1. BeCdSeTe (space group #156): DFT-LDA V/N 24 A^3/atom
2. Fe2SbTe (space group #187), -0.8% uniaxial strain along [0001]: GGA-PBEsol V/N 17 A^3/atom
3. post-perovskite IrCaO3: GGA-PBEsol V/N 11 A^3/atom [measured: volume = 11.34 Å³/atom (diffraction)]
4. PdSn (space group Pnma), +0.5% biaxial strain in the (010) plane: GGA-PBEsol V/N 19 A^3/atom [measured: unstrained PdSn (Pnma): volume = 18.74 Å³/atom (diffraction)]
5. rock-salt CsF (space group Fm-3m): LAK V/N 27 A^3/atom [measured: volume = 27.11 Å³/atom (diffraction)]
6. ZrVC2 (space group R-3m): PET-OMAD-S (machine-learned potential) V/N 11 A^3/atom
7. CdPbSTe (space group #25): PET-OMAD-S (machine-learned potential) V/N 27 A^3/atom
8. zirconium titanium nitride ZrTi2N3 (space group #164), P3m1 order with 33% unlike pairs: GGA-PBEsol V/N 10 A^3/atom
9. ordered Ba0.5Sr0.5TiO3 (space group #123), +1.5% biaxial strain in the (001) plane: GGA-PBEsol V/N 12 A^3/atom
10. ordered AlP0.75As0.25 (space group #121), +1% biaxial strain in the (001) plane: rSCAN V/N 21 A^3/atom
11. CdSnSeTe (space group #25): GGA-PBE V/N 37 A^3/atom
12. tantalum vanadium nitride TaVN2 (space group #156), -1% uniaxial strain along [0001]: GGA-PBEsol V/N 11 A^3/atom
13. ordered Si1.5Ge0.5C (space group #8): GFN1-xTB (tight binding) V/N 15 A^3/atom
14. Al2SeS (space group P-6m2): r2SCAN+rVV10 V/N 23 A^3/atom
15. WC-type NbN: r²SCAN V/N 11 A^3/atom [measured: volume = 10.44 Å³/atom (diffraction)]
16. CdMnS2 (space group Cm): PET-OMat-S (machine-learned potential) V/N 24 A^3/atom